rhombohedral Pd2LaMg in R-3m, #166 | MS-B86bl | density of states within about 0.2 eV of the Fermi energy 0.457 states/eV per atom | mean Fermi speed 5.233 10⁵ m/s
BeZn3Te4 in I-42m, +2% biaxial strain in the (001) plane, other dimensions held | r2SCAN | calculated band gap 2.07 eV
monoclinic BaN2 in C2/c, #15 | SevenNet-0 (machine-learned potential) | volume per atom 19.3 A^3/atom; vs observed: volume = 18.37 Å³/atom (295 K, diffraction)
orthorhombic BiAgRb2 in Cmcm, #63 | PBEsol (remark: doubtful) | average ε_∞ 8.011 | isotropically averaged refractive index n(λ → ∞) 2.830
Co2AlGe2 in P-3m1 | HSE06 | softest optical mode frequency at q = 0 (negative if unstable) 160.1 cm^-1
monoclinic ordered GaTe0.5S0.5 in C2/m, #12 | PET-OMat-S+D3(BJ) (machine-learned potential) | volume per atom 26.2 A^3/atom
orthorhombic Mg3Te2Se in Immm, #71 | r2SCAN (remark: doubtful) | low-frequency dielectric constant 37.3
Mg3ZnN in Pm-3m | PBEsol | softest optical mode frequency at q = 0 (negative if unstable) 143.6 cm^-1 | λ 0.412 | electron MFP at 300 K 8.889 nm
tetragonal ordered In0.5Al0.5Sb in P-4m2, #115, biaxial ε_∥ = +1%, (001) plane | HSE06 | calculated band gap 1.11 eV
orthorhombic TiTe2 in Pbcn, #60 | optB86b-vdW | density of states within about 0.4 eV of the Fermi energy 0.638 states/eV per atom
trigonal Al2Mg2S2Se3 in P-3m1, #164, uniaxial strain ∥ [1-100]: -4.5% | vdW-DF-C09 | calculated band gap 1.14 eV
hexagonal BaSrNI in P63mc, #186 | PBEsol | effective mass of electrons 0.67 mₑ
monoclinic ScYSeS in Cm, #8 | HISS | calculated band gap 0.00 eV
Al4SnSiS2 in I-4 | PET-OMat-S (machine-learned potential) | softest optical mode frequency at q = 0 (negative if unstable) 86.51 cm^-1
monoclinic Al2STeSe in Cc, #9 | r2SCAN | average distance between Se and its 3 nearest neighbours 2.451 Å | average distance between Te and its 3 nearest neighbours 2.638 Å
ScNi4Ga in F-43m | SevenNet-0 (machine-learned potential) | Hill shear modulus 44.53 GPa | Young's modulus E in the Hill approximation 122.4 GPa | C11 201.6 GPa | C12 142.4 GPa | C44 58.62 GPa | Poisson's ratio from the Hill-averaged bulk and shear moduli 0.374
orthorhombic Ga2InCa in Cmcm, #63 | r2SCAN | mass density 5.467 g/cm3 | mean nearest-neighbor separation 2.793 Å | lattice parameter a 4.492 Å | unit cell dimension b 11.51 Å | unit-cell parameter c 6.919 Å | average of the 9 shortest interatomic distances from the In site 3.042 Å
Tl2ICl in Amm2, +1% biaxial strain in the (001) plane | r2SCAN+rVV10 | volume per atom 35.0 A^3/atom
ZnAu2Al in P4/mmm, on the lattice of MgAu2Al | PBEsol | density of states within about 0.2 eV of the Fermi energy 0.250 states/eV per atom | mean Fermi speed 12.22 10⁵ m/s
hexagonal ZnRbAs in P-6m2, #187 | vdW-DF3-opt2 (remark: without LO-TO splitting) | ω_max(Γ) 229 cm^-1
tetragonal Pd2LaMgSi in I-4m2, #119 | MS2 | E_f -0.64 eV per atom
tetragonal ordered In0.5Al0.5Te in I4/mcm, #140 | PBEsol | mass density 5.692 g/cm3 | mean nearest-neighbor separation 2.821 Å | lattice parameter a 8.333 Å | unit-cell parameter c 6.672 Å | average of the 2 shortest interatomic distances from the Te site 2.649 Å
hexagonal Al3NiZnIrZr3 in P-6, #174 | WC | E_f -0.71 eV per atom
tetragonal WCu3As2 in P-4m2, #115 | r2SCAN+rVV10 | volume per atom 14.5 A^3/atom